Simulation summary

| Compound | Symmetry | Case | measured | Theory | Remark | Result |
|---|---|---|---|---|---|---|
| ordered Ge0.25Si0.75 | P3m1, trigonal | uniaxially strained by +1.6% along [0001] | - | MACE-MPA-0 (machine-learned potential) | - | cell volume per atom 21.4 Å³ per atom |
| K2As2SnS6 | P-3, trigonal | uniaxially strained by +0.75% along [11-20] | - | PET-OMat-S (machine-learned potential) | - | energy difference ΔE with respect to the unstrained lattice 0.248 meV atom⁻¹; σ_uniaxial (tensile > 0) 0.400 GPa |
| TaMo3S5Se3 | Pm, monoclinic | uniaxially strained by -0.75% along [001] | - | PBE+D3(BJ) | - | a 5.608 Å; lattice constant b 3.238 Å; lattice constant c 12.15 Å; mass density 6.518 g/cm3; mean nearest-neighbor separation 2.440 Å; shortest center-to-vertex distance in the S coordination polyhedron 2.405 Å |
| fluorite thorium oxide | - | (001) in-plane biaxial strain of +1% | - | r2SCAN meta-GGA | doubtful | conduction-band effective mass 1.54 m₀ |
| lanthanum yttrium lutetium oxide (La2YLuO6) | P3m1, trigonal | (0001) in-plane biaxial strain of -0.75% | - | GGA-PBEsol | - | energy difference ΔE with respect to the unstrained lattice 1.483 meV atom⁻¹; direction-averaged in-plane stress σ_ip (positive for tension) -2.084 GPa |
| wurtzite magnesium telluride | - | (0001) in-plane biaxial strain of -1.2% | - | GGA-PBEsol | - | lowest zone-center optical phonon frequency (negative if imaginary) 34.94 1/cm; ε_∞ (isotropic average) 5.585; directionally averaged long-wavelength refractive index 2.363; n_e − n_o 0.028 |
| InBN2 | P3m1, trigonal | - | - | r2SCAN meta-GGA | - | conduction-band effective mass 0.20 m₀ |
| cesium copper aluminum iodide (Cs2CuAlI6) | Fm-3m, cubic | - | - | PET-OMAD-S (machine-learned potential) | - | cell volume per atom 35.2 Å³ per atom |
| Tl3Br2I | P-6m2, hexagonal | - | - | SevenNet-0 (machine-learned potential) | - | formation energy -0.91 eV/atom |
| PtNi3Ge2Si2 | Pm, monoclinic | uniaxially strained by -3% along [001] | - | GGA-PBE | - | theoretical electronic band gap 0.00 eV |
| gallium aluminum sulfide (GaAlS3) | R-3, rhombohedral | - | - | SevenNet-l3i5 (machine-learned potential) | - | cell volume per atom 18.1 Å³ per atom |
| barium titanium tin oxide (Ba2TiSnO6) | Fm-3m, cubic | - | - | GGA-PBE | - | ν_VRH 0.239; polycrystalline P-wave velocity 6.500 km/s; v_t (polycrystal) 3.809 km/s; Debye temperature derived from elastic moduli 524.5 K |
| titanium tin niobium selenide (TiSnNbSe6) | Cm, monoclinic | - | - | rev-vdW-DF2 | - | theoretical electronic band gap 0.00 eV |
| wurtzite aluminium arsenide | P63mc, hexagonal | - | AlAs (F-43m): volume 22.67 Å³/atom (diffraction) | DFT-LDA | - | cell volume per atom 22.3 Å³ per atom |
| delta-zirconium(II) hydride | - | - | ZrH2 (fct, I4/mmm): density 5.61 g/cm³ | GGA-PBEsol | - | a 4.763 Å; mass density 5.731 g/cm3; mean nearest-neighbor separation 2.063 Å |
| Hf2TiSe4Te2 | P3m1, trigonal | - | - | rev-vdW-DF2 | - | formation energy -1.08 eV/atom |
| Li2PbNP | P4/mmm, tetragonal | - | - | GGA-PBE | - | mass density 5.668 g/cm3; mean nearest-neighbor separation 2.266 Å; a 4.065 Å; lattice constant c 4.717 Å; avg. NN distance at the P site (12 neighbors) 3.034 Å |
| mercury tin selenide (HgSnSe2) | R-3m, rhombohedral | - | - | WC | - | electronic DOS in a window of about ±0.2 eV centered on the Fermi energy 0.409 states/eV per atom; mean carrier speed at the Fermi energy 6.632 10⁵ m/s |
| zincblende gallium mononitride | F-43m, cubic | (110) in-plane biaxial strain of +1% | unstrained GaN (P63mc): volume 11.52 Å³/atom (diffraction) | GGA-PBEsol | - | cell volume per atom 11.5 Å³ per atom |
| bcc titanium | - | - | volume 17.68 Å³/atom (298 K, diffraction) | revPBE | - | cell volume per atom 17.7 Å³ per atom |
| ordered W0.25Mo0.75 | Immm, orthorhombic | - | - | SevenNet-l3i5 (machine-learned potential) | - | formation energy -0.03 eV/atom |
| B2 ZnTi | Pm-3m | - | - | GGA-PBEsol | - | cell volume per atom 14.9 Å³ per atom |
| Hg3S2Se | P-3m1, trigonal | - | - | r2SCAN+rVV10 | doubtful | DOS at the Fermi level 0.412 states/eV per atom |
| Pt6GeSi2 | P31m | - | - | GGA-PBE | - | electronic DOS in a window of about ±0.2 eV centered on the Fermi energy 0.176 states/eV per atom |